{"formula": "K2ZrMoS6", "sg": "P4/mmm", "case": "at 6 GPa", "xc": "PET-OMAD-S (machine-learned potential)", "mean atomic volume [Å³ per atom]": 21.3}
{"formula": "Zr2Ti2CN3", "sg": "R-3m", "case": "+0.75% biaxial strain in the (0001) plane", "xc": "r2SCAN", "mean atomic volume [Å³ per atom]": 11.1}
{"formula": "Ga2SeS", "sg": "P3m1", "case": "under uniaxial strain of +2% in the [11-20] direction", "xc": "PET-OMat-S+D3(BJ) (machine-learned potential)", "mean atomic volume [Å³ per atom]": 23.2}
{"formula": "α-LiBi", "xc": "SevenNet-0 (machine-learned potential)", "mean atomic volume [Å³ per atom]": 23.9}
{"formula": "NiFeSe2", "sg": "P-4m2", "xc": "rev-vdW-DF2", "remark": "not the ground state", "mean atomic volume [Å³ per atom]": 17.9}
{"formula": "cubic barium zirconate", "sg": "Pm-3m", "case": "under uniaxial strain of +1.5% in the [001] direction", "xc": "r2SCAN", "mean atomic volume [Å³ per atom]": 15.0, "experimental value": "unstrained BaZrO3 (Pm-3m): volume = 14.73 Å³/atom (diffraction)"}
{"formula": "SnGeGaSb3Te8", "sg": "Pm", "case": "-1.2% uniaxial strain along [010]", "xc": "LDA", "mean atomic volume [Å³ per atom]": 28.6}
{"formula": "Sc3AlGaN5", "sg": "Imm2", "case": "+1.5% biaxial strain in the (010) plane", "xc": "MACE-MPA-0 (machine-learned potential)", "mean atomic volume [Å³ per atom]": 10.8}